Calculated properties

Heusler Mn2VGa in Fm-3m | PBE0 | average volume per atom: 15 A^3/atom [experiment: volume = 14.15 Å³/atom (diffraction)]